DFT results

PBE+D3(BJ) gives In9Ga3Se6TeS5 [P31m] an average volume per atom of 27.6 Å³ per atom. GGA-PBEsol gives Mg2Bi [Amm2] an average volume per atom of 25.2 Å³ per atom. GGA-PBEsol predicts that Ta3CP2 [R32] has an average volume per atom of 14.2 Å³ per atom. GGA-PBE predicts that CrB [Cmcm] has an average volume per atom of 8.3 Å³ per atom. As measured, CrB (Cmcm) has a volume of 8.55 Å³/atom (diffraction). GGA-PBE gives MgZn2S2Se [F222] an average volume per atom of 22.2 Å³ per atom. MACE-MPA-0 (machine-learned potential) gives Ni3Sn [Pmmn] an average volume per atom of 12.9 Å³ per atom. As measured, Ni3Sn (Fm-3m) has a volume of 13.37 Å³/atom (diffraction). r²SCAN predicts that RhPt [R-3m] has an average volume per atom of 14.5 Å³ per atom. Stillinger-Weber (force field) predicts that HgZn2Se3 [Imm2] has an average volume per atom of 24.4 Å³ per atom. GGA-PBE gives LiY3S3TeSe [P-6] an average volume per atom of 36.8 Å³ per atom. SevenNet-0 (machine-learned potential) predicts that HfTi3O8 [I-42m] has an average volume per atom of 10.4 Å³ per atom. GGA-PBEsol gives InAl2P2As [P3m1] an average volume per atom of 22.9 Å³ per atom. GGA-PBE predicts that Ti2GaAl [P4/mmm] has an average volume per atom of 16.0 Å³ per atom. GFN1-xTB (tight binding) predicts that Al2PAs [P-4m2] has an average volume per atom of 21.4 Å³ per atom. GGA-PBEsol predicts that Mn2FeCo3P3 [Amm2] has an average volume per atom of 10.7 Å³ per atom. GGA-PBEsol predicts that rocksalt calcium sulfide [Fm-3m] has an average volume per atom of 22.3 Å³ per atom. In the lab, CaS (Fm-3m) shows a volume of 23.03 Å³/atom (diffraction). MACE-MPA-0 (machine-learned potential) gives CdZnNCl [R3m] an average volume per atom of 19.5 Å³ per atom. MACE-MPA-0 (machine-learned potential) predicts that TiPtSi2 [Pmn21] has an average volume per atom of 14.3 Å³ per atom. rev-vdW-DF2 predicts that ε-molybdenum trioxide has an average volume per atom of 12.8 Å³ per atom. In the lab, MoO3 (Pnma) shows a volume of 12.68 Å³/atom (diffraction). Stillinger-Weber (force field) gives HgZnSeTe [P3m1] an average volume per atom of 27.7 Å³ per atom. PET-OMat-S (machine-learned potential) gives PdNiAg2 [Pmmm] an average volume per atom of 15.3 Å³ per atom. MACE-MPA-0 (machine-learned potential) gives LaTi2BiO6 [Pmm2] an average volume per atom of 14.5 Å³ per atom. GGA-PBEsol predicts that Ni2CuAl [Pmm2] has an average volume per atom of 11.4 Å³ per atom. GGA-PBEsol gives TaW3Si8 [Cmmm] an average volume per atom of 13.7 Å³ per atom. PET-OMat-S (machine-learned potential) predicts that PtCoCu4Ni2 [P4/mmm] has an average volume per atom of 12.0 Å³ per atom.